Simulation summary

Task: estimate the r²SCAN result for B-Ta2O5 (C2/c) (-3% uniaxial strain along [100]).
Answer: theoretical direct band gap 3.989 eV
In experiments on unstrained Ta2O5 (Amm2), the band gap is 4.0 eV (powder, diffuse reflectance).

Task: estimate the WC result for B19 MoRh (Pmma, no. 51) ((100) biaxial strain, ε = +2%).
Answer: N(E) within ~0.2 eV of E_F 0.866 states/eV per atom and average Fermi velocity 4.548 10⁵ m/s

Q: What does r²SCAN give for KHfS2 (potassium hafnium sulfide) (R-3m, no. 166)?
A: The D_calc is 5.344 g/cm3, the mean nearest-neighbour (NN) spacing is 2.714 angstrom, the unit-cell parameter a is 3.700 angstrom, the lattice constant c is 22.14 angstrom and the average Hf-site bond length (6 nearest neighbors) is 2.590 angstrom.

Task: estimate the PBEsol+SOC result for intermetallic Mn2PbAl (P4/mmm, no. 123) (keeping the Mn2GaAl lattice).
Answer: total magnetic moment per atom 0.64 μ_B/atom

Task: estimate the PET-OMAD-S (machine-learned potential) result for CaCu6Ge2 (calcium copper germanide) (P4/mmm, no. 123).
Answer: formation energy per atom -0.19 eV atom⁻¹

Task: estimate the SevenNet-l3i5 (machine-learned potential) result for CoNiCu2 (P-6m2).
Answer: K_0 188 GPa

Task: estimate the r²SCAN result for Li2PtCl6 (Fm-3m).
Answer: hole effective mass m_h* harmonically averaged over directions 2.100 m0

Q: What does r²SCAN give for intermetallic PdCuSn4 (P4/mmm, no. 123)?
A: The volume is 22.4 Å^3/atom.